First-principles data

Within DFT-PBEsol, the point defect Te<sub>As</sub> (next to 6 Na and 3 Sr) in NaSrAs [P-62m, No. 189] (substitution level 1/9) is found to have a unit cell dimension a of 7.842 Å, a cell length c of 4.596 Å, an average distance from the impurity site to the 9 nearest atoms of 3.188 Å and a volume change per atom of 2.566 %.
Within DFT-PBE, ScAlO3 [R32] is found to have a unit cell dimension a of 5.111 Å and a cell length c of 13.71 Å.
Within DFT-r2SCAN, the point defect C<sub>N</sub> (next to 3 Hf and 3 Zr) in HfZrN<sub>2</sub> [C2/m, No. 12] (25% C substitution) is found to have a unit cell dimension a of 10.77 Å, a lattice constant b of 3.238 Å, a cell length c of 5.627 Å, an average distance from the impurity site to the 6 nearest atoms of 2.276 Å and a volume change per atom of 2.072 %.
The point defect Te<sub>Sb</sub> (site 1 of 4) in Ga<sub>5</sub>AsSb<sub>4</sub> [R3m, No. 160] (6.25% Te substitution) was studied in DFT-PBEsol, where its unit cell dimension a equals 4.279 Å, its cell length c equals 52.23 Å, its average distance from the impurity site to the 4 nearest atoms equals 2.735 Å and its volume change per atom equals 0.920 %.
Pb substituting for Al in Ga3AlSb4 [R3m] (1 in 4) was studied in DFT-PBEsol, where its unit cell dimension a equals 4.376 Å, its cell length c equals 42.66 Å, its average distance from the impurity site to the 4 nearest atoms equals 2.893 Å and its volume change per atom equals 2.542 %.
The point defect H<sub>O</sub> (site 1 of 2) in GeHfO<sub>4</sub> [P6<sub>3</sub>mc, No. 186] (substitution level 1/24) was studied in DFT-PBEsol, where its unit cell dimension a equals 5.999 Å, its cell length c equals 9.800 Å, its average distance from the impurity site to the 2 nearest atoms equals 1.942 Å and its volume change per atom equals 0.670 %.
The point defect Ni<sub>Co</sub> in HfCo<sub>2</sub> [Fd-3m, No. 227] (substitution level 1/16) was studied in DFT-PBEsol, where its unit cell dimension a equals 6.781 Å, its average distance from the impurity site to the 6 nearest atoms equals 2.407 Å and its volume change per atom equals 0.507 %.
Within DFT-PBEsol, ilmenite-type lithium niobate is found to have a unit cell dimension a of 5.193 Å and a cell length c of 14.16 Å. When LiNbO3 (R-3) is measured, a = 5.212, c = 14.356 Å (powder, Powder X-ray Rietveld refinement).
The point defect P<sub>Se</sub> in NbSSe [P-3m1, No. 164] (substitution level 1/8) was studied in PBE+D3(BJ), where its unit cell dimension a equals 3.363 Å, its cell length c equals 12.08 Å, its average distance from the impurity site to the 3 nearest atoms equals 2.471 Å and its volume change per atom equals -0.862 %.
In<sub>4</sub>PAs<sub>2</sub>Sb [R3m, No. 160] was studied in DFT-r2SCAN, where its unit cell dimension a equals 4.363 Å and its cell length c equals 42.84 Å.
CrFeN2 [P3m1] was studied in DFT-PBE, where its unit cell dimension a equals 3.022 Å and its cell length c equals 5.085 Å.
The point defect Sb<sub>Te</sub> in Ga<sub>4</sub>TeSe<sub>3</sub> [P3m1, No. 156] (substitution level 1/4) was studied in PBE+D3(BJ), where its unit cell dimension a equals 3.844 Å, its cell length c equals 15.97 Å, its average distance from the impurity site to the 3 nearest atoms equals 2.639 Å and its volume change per atom equals -1.154 %.
Within DFT-PBEsol, AuPd<sub>3</sub>In [Cm, No. 8] is found to have a unit cell dimension a of 5.096 Å, a lattice constant b of 2.931 Å, a cell length c of 10.99 Å, a density ρ of 12.93 g/cm3, an average nearest-neighbor distance of 2.734 Å and a mean nearest-neighbour (NN) distance of palladium for a coordination number of 12 of 2.846 Å.
Within DFT-PBEsol, HfMoSi [Pnma, No. 62] is found to have a unit cell dimension a of 6.904 Å, a lattice constant b of 3.458 Å, a cell length c of 8.137 Å, a density ρ of 10.34 g/cm3, an average nearest-neighbor distance of 2.566 Å and a minimum nearest-neighbour distance of 2.494 Å.
Within PBE+D3(BJ), O1-NiO2 [P-3m1] is found to have a unit cell dimension a of 2.818 Å, a density ρ of 4.986 g/cm3, an average nearest-neighbor distance of 1.881 Å and an average interlayer spacing of 4.391 Å.
The point defect Ni<sub>Li</sub> (4-fold site) in Li<sub>4</sub>NI [R-3m, No. 166] (25% Ni substitution) was studied in DFT-PBE, where its unit cell dimension a equals 3.852 Å, its cell length c equals 21.47 Å, its mean dopant–nearest-neighbour distance equals 1.808 Å and its volume change per atom equals -2.860 %.
The point defect Al<sub>Si</sub> in GeSi<sub>2</sub>O<sub>6</sub> [C2, No. 5] (25% Al substitution) was studied in DFT-PBE, where its unit cell dimension a equals 8.857 Å, its lattice constant b equals 5.118 Å, its cell length c equals 5.751 Å, its average distance from the impurity site to the 4 nearest atoms equals 1.759 Å and its volume change per atom equals 5.972 %.
The point defect S<sub>C</sub> (site 2 of 2) in Hf<sub>5</sub>Al<sub>2</sub>C<sub>3</sub> [R-3m, No. 166] (substitution level 1/9) was studied in DFT-PBE, where its unit cell dimension a equals 3.312 Å, its cell length c equals 50.98 Å, its average distance from the impurity site to the 6 nearest atoms equals 2.434 Å and its volume change per atom equals 1.459 %.
Within PBE+D3(BJ), the point defect Sb<sub>Mo</sub> (next to 3 Se and 3 Te) in Mo<sub>2</sub>Se<sub>3</sub>Te [Pmn2<sub>1</sub>, No. 31] (substitution level 1/8) is found to have a unit cell dimension a of 3.341 Å, a lattice constant b of 13.22 Å, a cell length c of 5.853 Å, an average distance from the impurity site to the 6 nearest atoms of 2.831 Å and a volume change per atom of 3.403 %.
Within PBE+D3(BJ), Sc<sub>2</sub>BiSbSe<sub>4</sub>Te<sub>2</sub> [Cm, No. 8] is found to have a unit cell dimension a of 19.30 Å, a lattice constant b of 3.999 Å, a cell length c of 6.921 Å, a density ρ of 6.212 g/cm3, an average nearest-neighbor distance of 2.790 Å and an interaxial angle β in the conventional cell of 96.91 °.
Cu2InGaTe4 [I-4] was studied in DFT-r2SCAN, where its unit cell dimension a equals 6.130 Å and its cell length c equals 12.27 Å.
Within DFT (LDA), Ti substituting for Al (next to 1 Ag and 11 Al) in AgAl5 [P2/m] (1 in 30) is found to have a unit cell dimension a of 4.846 Å, a lattice constant b of 2.859 Å, a cell length c of 6.838 Å, an average distance from the impurity site to the 12 nearest atoms of 2.791 Å and a volume change per atom of -0.286 %.
Sr2RuSnO6 [I4/m] was studied in DFT-PBE, where its unit cell dimension a equals 5.676 Å, its cell length c equals 8.195 Å, its density ρ equals 6.177 g/cm3, its average nearest-neighbor distance equals 2.132 Å and its mean nearest-neighbour (NN) distance of strontium for a coordination number of 8 equals 2.705 Å.
Within DFT-r2SCAN, Bi substituting for Ge (next to 4 Ge) in Ge3Si [R3m] (1 in 21) (remark: doubtful: the cell may not be fully relaxed) is found to have a unit cell dimension a of 3.985 Å, a cell length c of 19.69 Å and a volume change per atom of 2.411 %.
Within DFT-PBE, cubic perovskite potassium niobate is found to have a unit cell dimension a of 4.026 Å, a density ρ of 4.582 g/cm3, an average nearest-neighbor distance of 2.180 Å and a mean nearest-neighbour (NN) distance of niobium for a coordination number of 6 of 2.013 Å. In the lab, it shows a = 4.021 Å (cubic perovskite, high-temperature cubic phase) and a density of 4.634 g/cm³ (cubic perovskite, calculated from crystal structure).
ScGaAl<sub>2</sub>N<sub>4</sub> [P4mm, No. 99] was studied in DFT-PBE, where its unit cell dimension a equals 3.030 Å, its cell length c equals 8.428 Å, its density ρ equals 4.821 g/cm3, its average nearest-neighbor distance equals 2.022 Å and its mean nearest-neighbour (NN) distance of scandium for a coordination number of 6 equals 2.173 Å.
Within DFT-r2SCAN, In substituting for Na in NaSn5 [P-421m] (1 in 4) (remark: doubtful: the k-mesh, or the interpolation on it, may be too coarse) is found to have a unit cell dimension a of 6.364 Å and a cell length c of 8.966 Å.
Within DFT-PBE, GaAlAs2 [Pmn21] is found to have a unit cell dimension a of 4.056 Å, a lattice constant b of 7.023 Å and a cell length c of 6.677 Å.
Te substituting for As (next to 1 B) in Al2BAs3 [P3m1] (1 in 12) was studied in DFT-PBEsol, where its unit cell dimension a equals 3.833 Å, its cell length c equals 9.551 Å, its mean dopant–nearest-neighbour distance equals 2.295 Å and its volume change per atom equals 2.123 %.
Al<sub>3</sub>PAs<sub>2</sub> [P3m1, No. 156] was studied in DFT-PBEsol, where its unit cell dimension a equals 3.967 Å, its cell length c equals 9.716 Å, its density ρ equals 3.283 g/cm3, its average nearest-neighbor distance equals 2.412 Å and its mean nearest-neighbour (NN) distance of aluminum for a coordination number of 4 equals 2.429 Å.
Within DFT-PBEsol, the point defect S<sub>N</sub> (next to 3 Zr) in Zr<sub>3</sub>Si<sub>3</sub>N<sub>8</sub> [R3, No. 146] (12.5% S substitution) is found to have a unit cell dimension a of 9.287 Å, a cell length c of 6.717 Å, an average distance from the impurity site to the 3 nearest atoms of 2.388 Å and a volume change per atom of 2.462 %.
Within DFT-PBEsol, Zn substituting for Ag in Zr3Ag [P4/mmm] (under -1% of biaxial strain in the (001) plane, 1 in 8) is found to have a unit cell dimension a of 4.301 Å, a cell length c of 4.385 Å, an average distance from the impurity site to the 12 nearest atoms of 3.028 Å and a volume change per atom of -0.366 %.